Computed values

Cu₂CdSiS₂Se₂ (C2) by r²SCAN → heat of formation -0.6 eV atom⁻¹
C₁₄H₁₂O₈S₄ (P1̄), +3.6% axial strain in the [100] direction by GW (G0W0 from r²SCAN) → calculated minimum vertical band gap 3.048 eV
calcium hexafluoroplumbate (CaPbF₆) (R3̄) by PET-MAD-S 1.6+D3(BJ) (machine-learned potential) → frequency of the lowest Γ-point optical mode (negative values denote imaginary frequencies) 67.05 cm^-1
rocksalt neptunium monoselenide by LDA → atomic volume 22 Å³/atom
Cu₂ZnGeTe₄ (I4̄) by r²SCAN → a 6.023 Å, lattice parameter c 11.99 Å, ρ 5.922 g/cm^3, mean nearest-neighbour (NN) spacing 2.579 Å; vs measured: Cu2ZnGeTe4 (stannite, I-42m): density = 6.067 g/cm³ (300 K, X-ray)
Ca₂PbCl₆ (P3̄1m), -0.75% biaxial strain parallel to (0001) by PBEsol+D3(BJ) → calculated minimum vertical band gap 4.004 eV
Lu₂NiO₄ (Fmmm) by PET-OMat-S (machine-learned potential) → atomic volume 12 Å³/atom
Cu₂SnTe₃ (Imm2), under 1 GPa pressure by PBEsol → mean density of states in a window of roughly ±0.2 eV centred on EF 0.142 states/eV per atom
HfTiGe (P-62m), +1% uniaxial strain along [11-20] by r²SCAN → mean density of states in a window of roughly ±0.2 eV centred on EF 0.457 states/eV per atom, strain-induced change in total energy 1.046 meV per atom, uniaxial stress (tension positive) 2.069 GPa
BeCaO₂ (I4̄2d), +1% biaxial strain parallel to (001) by PBEsol → strong-absorption onset (α = 10 μm⁻¹) 5.600 eV, 589 nm reflectivity 10.99 %, refractive index at 589 nm 1.992, extinction coefficient κ (λ = 589 nm) 0.000, refractive index at 193 nm 2.573, extinction coefficient κ (λ = 193 nm) 0.719
SrMgCu₂As₂ (P3̄m1) by PBEsol → heat of formation -0.6 eV atom⁻¹
In₂GaAlN₄ (Amm2), +0.5% axial strain in the [100] direction by GFN1-xTB (tight binding) → strain-induced change in total energy 0.124 meV per atom, uniaxial stress (tension positive) 0.548 GPa
Ir₇Ga (Fm3̄m) by HSE06 → atomic volume 14 Å³/atom
Sr₂CaPBi (P4/mmm) by WC (remark: doubtful: it includes the strain energy of another functional's geometry) → heat of formation -1.0 eV atom⁻¹
Zr₂MnIn (P4/mmm) by vdW-DF2 → heat of formation -0.2 eV atom⁻¹
Sn₄SSe₃ (Cmmm) by SOGGA → calculated Eg 0.0 eV; vs measured: Sn4SSe3 (alloy, Pnma): band gap = 0.94 eV (300 K)
Co₂PdSiO₄ (Fmm2), +3% biaxial strain parallel to (001) by PBEsol → net spin moment 0.8 μB/atom
Cd₆Cu (R3̄), in the unit cell of Ag₆Cu by r²SCAN → compression modulus 157 GPa
C8H10N2 (P21/c), at 2 GPa by r²SCAN+D3(BJ) → d_max from C to its first coordination shell 1.154 Å
NbMo₅ (P3̄m1) by MS2 → mean density of states in a window of roughly ±0.2 eV centred on EF 0.510 states/eV per atom
Ba₂IrCrO₆ (Fm3̄m) by PBE+U → highest spin moment of any atom 2.790 μB
Mn₂Cl₂BrI (R3m), +1% axial strain in the [0001] direction by rev-vdW-DF2 → electron effective mass 2.10 m₀
WNi₈ (I4/mmm) by PBEsol → elastic stiffness c33 331.4 GPa, elastic stiffness c44 148.8 GPa, Hill-averaged Poisson ratio 0.317, longitudinal sound speed in the polycrystalline material 5.902 km s⁻¹, S-wave velocity of the polycrystalline material 3.055 km s⁻¹, θD from the mean sound velocity 459.7 K
Fe₂Mg₂OTe₃ (P4̄m2), 90° spin-spiral state by PBEsol → highest spin moment of any atom 2.768 μB, relative energy ΔE (FM start = 0) -94.18 meV per Fe atom
RbGeO (I4/mmm) by MACE-MPA-0 (machine-learned potential) (remark: doubtful: it relaxed to a cell whose proportions differ from the given one's by over 8%) → atomic volume 30 Å³/atom
RbKZnTe (F4̄3m) by MS-B86bl → atomic volume 41 Å³/atom
MnCo7 (Fm-3m), +0.5% biaxial strain in the (110) plane by PBEsol → mean density of states in a window of roughly ±0.2 eV centred on EF 1.380 states/eV per atom, spin polarization around the Fermi energy -30.10 %, highest spin moment of any atom 2.209 μB, strain-induced change in total energy 0.569 meV per atom, mean biaxial stress (tension positive) 1.840 GPa
Ba2Cu2ZnO2S2 (I4/mmm) by PBEsol (remark: doubtful) → orientationally averaged effective hole mass (harmonic average) 0.596 m₀
Pt₂Cu₇ (Immm) by r²SCAN → heat of formation 0.0 eV atom⁻¹
TaNb₂Si₆ (P1) by PBEsol → mean density of states in a window of roughly ±0.4 eV centred on EF 0.321 states/eV per atom, ΔE vs. C222 order 0.076 meV per atom
NiZnAs (P4/nmm) by MS1 (remark: doubtful: it includes the strain energy of another functional's geometry) → total-energy difference E − E_F4̄3m 16.73 meV per atom
Sc₂Sb (P4/nmm) by r²SCAN → a 4.225 Å, lattice parameter c 7.823 Å, ρ 5.033 g/cm^3, mean nearest-neighbour (NN) spacing 2.958 Å; vs measured: a = 4.211, c = 7.814 Å (293 K, diffraction)